Relaxed structures from a DFT study of interstitial P in Ga2O3 (C2/m)

They can include metastable forms and reference structures, such as a clean host or a free molecule. Learned potentials proposed many of the starting structures, and made any amorphous part.

A periodic cell (Ga32O48P, charge +1), relaxed in r2SCAN with forces of up to 0.32 eV/Å left:
81
Lattice="7.5168 1.5199 -5.6385 -6.1282 7.5993 -0.0024 4.7396 7.5993 5.6432" pbc="T T T"
O 3.422 6.135 -5.288
Ga 5.322 6.039 -4.652
Ga 5.174 3.057 -4.56
Ga 1.918 9.258 -4.483
O 7.038 3.185 -4.406
O 1.08 7.651 -4.267
Ga 8.173 4.584 -3.978
Ga 2.137 6.158 -3.925
O 5.245 7.561 -3.543
O 4.921 1.519 -3.399
O 4.866 4.591 -3.431
O 4.607 10.362 -3.097
P 3.125 9.785 -2.694
O 3.315 8.301 -2.275
O 2.602 3.001 -2.181
O 8.677 7.648 -2.204
O 2.506 12.34 -2.216
O 2.531 5.967 -2.142
Ga 5.398 4.592 -1.683
Ga -0.605 6.066 -1.687
Ga 5.296 7.602 -1.69
Ga -0.665 9.119 -1.648
Ga 5.379 13.697 -1.633
O 0.304 4.498 -1.393
O 6.361 6.114 -1.351
O 0.382 7.617 -1.405
Ga 5.534 10.639 -1.402
O 0.275 10.671 -1.372
O 6.427 12.194 -1.398
O 6.404 9.066 -1.332
Ga 2.237 1.47 -1.13
Ga 2.179 4.487 -1.015
Ga 8.278 6.173 -1.033
Ga 8.316 9.128 -1.037
Ga 2.239 7.448 -0.898
Ga 2.16 10.814 -0.924
O -1.989 6.063 -0.459
O 4.08 4.552 -0.348
O -1.997 9.106 -0.273
O 10.187 9.12 -0.323
O 4.06 13.693 -0.331
O 4.143 7.519 -0.172
O 4.163 10.698 -0.186
O -4.03 7.549 0.162
O 2.052 9.126 0.305
O 2.06 2.954 0.402
O 2.011 6.015 0.418
O 8.143 7.61 0.352
O 8.095 10.643 0.36
O 2.008 12.188 0.4
Ga -2.125 7.483 0.888
Ga -2.187 10.719 0.939
Ga 3.905 6.076 1.126
Ga 3.916 9.123 1.101
Ga 3.95 12.182 1.12
Ga 3.898 15.205 1.062
O -0.287 4.557 1.263
O -0.278 7.649 1.344
O 5.803 6.068 1.433
O 5.809 9.146 1.437
O -0.343 10.592 1.413
O 5.863 12.226 1.408
Ga 6.79 7.606 1.621
Ga 0.627 6.078 1.694
Ga 0.759 9.122 1.667
Ga 6.795 10.678 1.712
Ga 0.642 12.143 1.673
O 3.565 4.508 2.218
O 3.456 7.613 2.243
O 3.58 13.697 2.218
O 3.516 10.638 2.257
O 1.163 12.14 3.416
O 1.229 15.188 3.351
O 1.141 9.13 3.453
Ga 3.972 7.591 3.974
Ga 4.008 10.597 4.02
O 5.033 9.074 4.298
O -1.12 13.692 4.26
Ga 0.834 13.668 4.496
Ga 0.803 10.664 4.597
O 2.636 10.654 5.269

A periodic cell (Ga32O48P, charge +3), relaxed in r2SCAN with forces of up to 0.28 eV/Å left:
81
Lattice="7.5168 1.5199 -5.6385 -6.1282 7.5993 -0.0024 4.7396 7.5993 5.6432" pbc="T T T"
O 3.441 6.102 -5.337
Ga 1.367 9.16 -5.177
Ga 5.357 6.033 -4.685
Ga 5.169 3.125 -4.471
O 7.069 3.052 -4.194
O 0.851 7.645 -4.242
Ga 8.183 4.492 -3.963
Ga 2.085 6.233 -3.917
P 3.293 8.187 -3.472
O 4.783 1.551 -3.403
O 4.868 4.682 -3.385
O 4.889 7.873 -3.321
O 2.828 9.046 -2.278
O 2.519 3.088 -2.223
O 2.612 12.141 -2.217
O 2.445 6.018 -2.086
O 8.78 7.624 -2.121
Ga -0.65 9.132 -1.714
Ga 5.457 10.692 -1.671
Ga 5.437 4.567 -1.635
Ga -0.676 6.049 -1.625
Ga 5.431 13.726 -1.563
Ga 5.545 7.624 -1.49
O 6.469 6.077 -1.366
O 0.345 10.644 -1.428
O 6.443 12.203 -1.362
O 0.238 4.5 -1.28
O 0.289 7.601 -1.343
O 6.461 9.173 -1.341
Ga 2.275 1.626 -1.121
Ga 2.157 4.53 -0.983
Ga 8.38 6.058 -1.036
Ga 8.333 9.147 -0.988
Ga 2.23 10.688 -1.029
Ga 2.153 7.497 -0.899
O 4.11 7.566 -0.354
O -2.023 9.124 -0.388
O 4.123 10.644 -0.362
O 4.115 4.527 -0.309
O -2.024 6.154 -0.255
O 10.298 9.163 -0.327
O 4.066 13.672 -0.301
O 2.059 9.13 0.253
O 2.03 2.977 0.367
O 2.051 6.006 0.419
O 8.122 7.626 0.392
O 8.136 10.663 0.362
O 2.057 12.151 0.358
O -4.199 7.526 0.784
Ga -1.901 7.757 0.945
Ga 3.965 6.037 1.025
Ga 3.968 9.155 0.964
Ga -2.173 10.687 1.104
Ga 3.932 12.172 1.097
Ga 3.754 15.142 1.161
O 5.844 6.11 1.449
O -0.133 7.598 1.431
O 5.832 9.136 1.448
O -0.244 10.625 1.362
O 5.832 12.272 1.405
O -0.319 4.569 1.479
Ga 6.768 10.718 1.644
Ga 0.709 12.169 1.643
Ga 6.835 7.63 1.75
Ga 0.826 9.16 1.686
Ga 0.778 6.031 1.759
O 3.454 7.619 2.043
O -2.454 9.128 2.178
O 3.6 10.595 2.223
O 3.619 4.6 2.28
O 3.438 13.636 2.299
O 1.195 12.145 3.412
O 1.275 9.116 3.464
O 1.141 15.2 3.568
Ga 3.813 7.596 3.748
Ga 4.029 10.57 4.01
O 4.997 8.962 4.437
O -1.144 13.836 4.423
Ga 0.865 13.593 4.543
Ga 0.816 10.64 4.587
O 2.691 10.641 5.308
